* PbSnO3 (lead metastannate) (space group No. 38): GW (G₀W₀@PBE) theoretical min. direct gap 3.111 eV [observed: PbSnO3 (Fd-3m): band gap 2.8 eV (powder, UV-vis diffuse reflectance)]
* MnFePtNi9 (space group No. 38), (001) biaxial strain, ε = -1.2%: GGA-PBEsol near-Fermi-level density of states (DOS, window half-width ≈ 0.4 eV) 1.165 states/eV per atom, spin polarisation in the vicinity of the Fermi level -31.06 %, largest on-site spin moment 3.133 μB, E_strained − E_unstrained 3.924 meV/atom, mean in-plane stress (negative in compression) -4.760 GPa